Compound  Symmetry  experiment  Method  Remark  Formation enthalpy [eV per atom]
Be2CdZn3Te6  P3m1  -  r2SCAN meta-GGA  -  -0.49
Zn4SnGeO8  C2/m  -  r2SCAN meta-GGA  -  -1.64
TaNb2Rh3  No. 123  -  PBEsol+SOC  doubtful: it includes the strain energy of another functional's geometry  -0.42
Mg2PtCu  No. 123  -  DFT (PBEsol)  -  -0.45
Rb2CdSnCl6  No. 148  -  DFT-LDA  -  -1.60
LaRhGe  No. 187  -  RPA@r²SCAN  -  -0.79
Ti2Sn  No. 194  -  DFT (PBEsol)  -  -0.41
VWRh6  No. 123  -  r2SCAN meta-GGA  -  -0.33
MnFe2Al  Fm-3m  -  DFT-LDA  not the ground state  -0.24
LiAlSn2O6  R3  -  r2SCAN meta-GGA  -  -2.27
SrTiF5  No. 15  -  DFT (PBEsol)  -  -3.58
Ru4Al3Ge  Pmmm  -  PET-OMat-S (machine-learned potential)  -  -0.56
SrPd2SiAs  No. 107  -  RPA@r²SCAN  -  -0.79
Pd2CuAl3  No. 123  -  optB88-vdW  -  -0.64
Pd6AgAu3In2  No. 8  -  r2SCAN meta-GGA  -  -0.37
SnCd5S2Te4  No. 8  -  PET-OMAD-S (machine-learned potential)  -  -0.33
PdCuIn2  No. 225  -  DFT (PBEsol)  -  -0.21
BaCaNi  No. 11  -  DFT (PBEsol)  -  -0.05
Cu2MoBr6  No. 148  -  rVV10  doubtful  -0.66
Al5P2As2Sb  No. 119  -  SOGGA  -  -0.30
V2AlC  No. 160  V2AlC (P63/mmc): formation enthalpy = -188 kJ/mol (give or take 0.037, at 298 K, from a reaction's equilibrium temperature)  vdW-DF3-opt2  doubtful: it includes the strain energy of another functional's geometry  -0.56
PbRe2O6  P-31m  -  SOGGA  doubtful  -1.30
Al4N3P  No. 8  -  PET-OMAD-S (machine-learned potential)  -  -0.99
Ga3AlAs2Sb2  No. 160  -  DFT-LDA  doubtful: it includes the strain energy of another functional's geometry  -0.19